Computed values

* NaOH in Pbcm: r2SCAN+rVV10 mean atomic volume 9 Å^3/atom; vs experimental value: NaOH (P21/m): volume 10.98 Å³/atom (diffraction)
* CuPt-type In0.5Ga0.5P: r2SCAN+rVV10 mean atomic volume 23 Å^3/atom
* AgCrSe2 in P63mc: r²SCAN mean atomic volume 21 Å^3/atom; vs experimental value: AgCrSe2 (R3m): volume 20.66 Å³/atom (4 K, diffraction)
* Sc2H (scandium hydride) in P-6m2: GGA-PBE mean atomic volume 17 Å^3/atom
* Cr2BeB2 (chromium beryllium boride) in P4/mbm: r²SCAN mean atomic volume 8 Å^3/atom
* CsNaCrN2 (cesium sodium chromium nitride) in C2/m: r²SCAN mean atomic volume 18 Å^3/atom
* RbCuMoS4 (rubidium copper molybdenum sulfide) in I-4: r²SCAN mean atomic volume 26 Å^3/atom
* LiSb3O8 in P2: HSE mean atomic volume 11 Å^3/atom; vs experimental value: LiSb3O8 (P21/c): volume 11.20 Å³/atom (diffraction)